DFT results

* Bi$_{2}$Cu$_{5}$B$_{4}$O$_{14}$ [P$\bar{1}$, no. 2]: Boltzmann equation in r2SCAN+U wave-like tunneling fraction of the lattice thermal conductivity at 300 K from the Boltzmann transport equation with r2SCAN+U 22.23 %, mean phonon Γ/ω (r2SCAN+U, 300 K) 3.6 %
* cubic trivanadium silicide(111): DFT-r2SCAN work function 3.94 eV [experiment: V3Si (A15 (beta-tungsten structure), Pm-3n): work function 4.4 eV ((001) face, previous measurement quoted)]
* BiMnGaO5 [Pbam], (110) surface: r2SCAN+U specific surface energy 1.06 J/m²
* CoRu3 [Pm-3m]: DFT-r2SCAN density 11.76 g/cm3, signed distance to the hull of all other phases (positive above) 229 meV per atom, cohesion energy 5.68 eV/atom, density of states at the Fermi level 0.90 per eV per atom
* Zr$_{3}$Tc$_{2}$Pd [P4/mmm, no. 123]: DFT-r2SCAN density 8.87 g/cm3, signed distance to the hull of all other phases (positive above) -17 meV per atom, cohesion energy 6.19 eV/atom, density of states at the Fermi level 0.34 per eV per atom
* Sr$_{3}$Ag$_{4}$Ga$_{4}$(211) [Immm, no. 71]: DFT-r2SCAN specific surface energy 0.73 J/m²
* Tb2Co3Ge5 [Ibam], (011) surface: DFT-PBEsol work function 3.98 eV
* Mg6SeS5 [C2/m]: Boltzmann equation in the hybrid HSE06 highest-to-lowest directional ratio of lattice thermal conductivity κ$_{l}$ at 300 K obtained by solving the BTE with HSE06 1.16, lattice thermal conductivity along the least conductive direction at 300 K (BTE, HSE06) 5.48 W/m·K, average frequency-normalised phonon broadening at 300 K at the HSE06 level 2.0 %, average lattice thermal conductivity at 300 K (HSE06) 5.83 W/m·K
* LiSi$_{2}$P$_{3}$ [Cc, no. 9]: r2SCAN+rVV10 bulk modulus B$_{0}$ 74 GPa
* Mn$_{6}$Fe$_{7}$ [R$\bar{3}$m, no. 166]: r2SCAN+DMFT at 600 K with a fixed double counting relative resistivity variation (assumed scattering rate 1/τ → 0.1/τ) 4 %, thermoelectric power factor S²σ of the paramagnetic phase at 600 K from DMFT 0.4 μW/(cm K²), electronic contribution to the thermal conductivity of the paramagnetic phase at 600 K (DMFT) 12.6 W/m·K
* MgCu$_{2}$ [P6$_{3}$/mmc, no. 194]: DFT-r2SCAN intermediate-to-maximum principal plasma frequency ratio 1, solar absorptivity of a planar surface 17 %, light transmittance τ$_{v}$ of a layer of thickness 10 nm under daylight illumination 36 %, localized surface plasmon resonance quality factor −ε$_{1}$/ε$_{2}$ at 633 nm 1.86, R at 633 nm 80 %, reflectivity difference ΔR between polarisations at λ = 633 nm 6 points
* sulvanite-type copper niobium selenide, temperature: 300: Boltzmann equation in the hybrid HSE06 average lattice thermal conductivity at 300 K from the Boltzmann transport equation (HSE06) 4.51 W/m·K, lattice thermal conductivity along the least conductive direction at 300 K (BTE, HSE06) 4.51 W/m·K, highest-to-lowest directional ratio of lattice thermal conductivity κ$_{l}$ at 300 K obtained by solving the BTE with HSE06 1.00, average phonon broadening relative to mode frequency at 300 K from the BTE with the HSE06 hybrid functional 1.72 %, wave-like tunneling fraction of κ$_{L}$ at 300 K from the Boltzmann transport equation with HSE06 1.35 %
* LiAgHgI4 [I-4]: r2SCAN+rVV10 formation energy from the elements -0.60 eV/atom
* Mg$_{2}$MnF$_{6}$ [P4$_{2}$/mnm, no. 136]: DFT-r2SCAN (remark: the magnetic order is undecided) largest atomic magnetic moment 4.23 μ_B, magnetization 0.56 T, min(E$_{non}$-FM) − E$_{FM}$ 0.0 meV per magnetic atom
* MgZr$_{2}$Ag [P4mm, no. 99]: DFT-r2SCAN average volume per atom 21.2 A^3/atom
* La3NS3 [Pnma]: DFT-r2SCAN magnetic moment 0.00 μB/atom